Computed values

| crystal | space group | case | lab value | theory | remark | top optical phonon [cm⁻¹] |
|---|---|---|---|---|---|---|
| Co7Pd | P-6m2 | - | - | MACE-MPA-0 (machine-learned potential) | without LO-TO splitting | 251 |
| B4P3As | R3m | - | - | GFN1-xTB (tight binding) | without LO-TO splitting | 774 |
| SrCuSn | P63/mmc | - | - | vdW-DF-C09 | doubtful: it relaxed to a cell whose proportions differ from the given one's by over 8%; without LO-TO splitting | 186 |
| ordered Sc0.25In0.25Al0.5N | P3m1 | - | - | PET-OMat-S (machine-learned potential) | without LO-TO splitting | 774 |
| CsCl-type HfRu | - | - | - | PET-MAD-S 1.6 (machine-learned potential) | without LO-TO splitting | 156 |
| Rh8Ga | I4/mmm | - | - | PET-OMat-S (machine-learned potential) | without LO-TO splitting | 209 |
| Au6CdPb | Pmm2 | - | - | PBEsol | without LO-TO splitting | 142 |
| Cs2KWBrCl5 | I4mm | - | - | SevenNet-l3i5 (machine-learned potential) | without LO-TO splitting | 290 |
| TaNbInSi | P-3m1 | - | - | PBEsol | without LO-TO splitting | 447 |
| AuCuSb2O2Se2 | P-4m2 | - | - | MACE-MPA-0 (machine-learned potential) | without LO-TO splitting | 339 |
| Cu5Co7 | P3m1 | - | - | PET-OMat-S (machine-learned potential) | without LO-TO splitting | 273 |
| RhNi3Cu4 | I4/mmm | - | - | PBEsol | without LO-TO splitting | 283 |
| Ba3CdO4 | Amm2 | - | - | PBEsol | without LO-TO splitting | 399 |
| ordered Hf0.5Ti0.5O2 | P-421m | +1.6% isotropic strain within the (001) plane | - | PBEsol | without LO-TO splitting | 771 |
| uranium dialuminide | Fd-3m | - | - | BEEF-vdW | doubtful; without LO-TO splitting | 420 |
| C6H4Br2O2Se | Pc | under an applied pressure of 0.5 GPa | - | r²SCAN+D3(BJ) | without LO-TO splitting | 3148 |
| ordered In0.4Ga0.6As0.4Sb0.6 | R3m | - | - | PET-MAD-S 1.6 (machine-learned potential) | without LO-TO splitting | 250 |
| RbFeF6 | R-3 | - | - | PET-OMat-S (machine-learned potential) | without LO-TO splitting | 611 |
| C6HF2N3O6 | C2 | - | - | rVV10 | without LO-TO splitting | 3145 |
| Fe3CoPd2 | C2/m | - | - | PBEsol | without LO-TO splitting | 271 |
| C24H10F24N10Rh2 | P-1 | under an applied pressure of 0.5 GPa | - | HSE06+D3(BJ) | doubtful: the cell isn't fully relaxed; without LO-TO splitting | 3331 |
| C18H16N2O4 | P-1 | under an applied pressure of 4.5 GPa | - | rVV10 | without LO-TO splitting | 3185 |
| Ni2IrPtCu2Al2 | P-4m2 | - | - | PET-OMat-S (machine-learned potential) | without LO-TO splitting | 305 |
| 21H-silicon carbide | - | -3% isotropic strain within the (0001) plane | unstrained SiC (3C (zinc blende), F-43m): highest zone-centre phonon 797.5 cm⁻¹ (292 K, FTIR reflectance) | PBEsol | without LO-TO splitting | 986 |
| ordered Hg0.5Cd0.5S0.5Te0.5 | R3m | +2% biaxial strain in (0001), no Poisson relaxation | - | Stillinger-Weber (force field) | without LO-TO splitting | 313 |
| Na4SnP2 | R-3m | - | - | MACE-MPA-0 (machine-learned potential) | without LO-TO splitting | 314 |
| Pt5CuAl4 | P4/mmm | - | - | BEEF-vdW | without LO-TO splitting | 341 |
| C8H6I4 | P-1 | - | - | rVV10 | without LO-TO splitting | 3094 |
| ordered IrIn0.2Al0.8 | P4/mmm | - | - | PET-OMAD-S (machine-learned potential) | without LO-TO splitting | 417 |
| urea (CH4N2O) | P-421m | at 4 GPa | CH4N2O (P-421m): highest zone-centre phonon 3453 cm⁻¹ (film, FTIR transmission) | HSE06+D3 | without LO-TO splitting | 3634 |
| C10H16N4O4 | P21/c | under an applied pressure of 3 GPa | - | PET-OMat-S+D3(BJ) (machine-learned potential) | without LO-TO splitting | 3165 |
| Nb5Mo3 | P4/mmm | - | - | PET-MAD-S 1.6 (machine-learned potential) | without LO-TO splitting | 217 |